DFT results

r2SCAN+D3(BJ) gives trigonal MoS5Se3W3 in P3m1 (+1.6% [11-20] uniaxial strain) a cell length a of 3.220 Å, a unit-cell edge length c of 25.23 Å, a density of 7.583 g/cm³, an average nearest-neighbor distance of 2.432 Å, a minimum first-shell coordination distance d_min of Mo of 2.406 Å and a maximum distance from Mo to its first-shell neighbors of 2.422 Å.

GGA-PBEsol gives tetragonal CrFe2Ti in P4/mmm a longitudinal acoustic velocity (polycrystalline average) of 6.519 km/s, a polycrystalline transverse sound velocity of 3.085 km/s and a Debye characteristic temperature from elastic data of 456.0 K.

r2SCAN+SOC predicts that cubic MgPdPtSn in F-43m has an electronic density of states near the Fermi level (within about 0.2 eV) of 0.343 states/eV per atom and a Fermi velocity averaged over the Fermi surface of 9.634 10⁵ m/s.

r²SCAN predicts that rhombohedral palladium in R-3m has an atomic volume of 15.0 Å3/atom. When Pd (Fm-3m) is measured, the volume is 14.71 Å³/atom (diffraction).

GGA-PBEsol predicts that Pb2SSe in R-3m has an atomic volume of 27.0 Å3/atom.

WC gives WCoGe in P63mc an electronic density of states near the Fermi level (within about 0.2 eV) of 0.929 states/eV per atom.

HSE predicts that CaHfPt2Sn in I-4m2 (on the lattice of CaTiPt2Sn) (remark: without LO-TO splitting) has a highest optical phonon frequency at Γ of 212 cm-1.

HSE gives orthorhombic CsNa2O6RbTi2 in Amm2 (+1.2% [100] uniaxial strain) a calculated band gap Eg of 5.23 eV.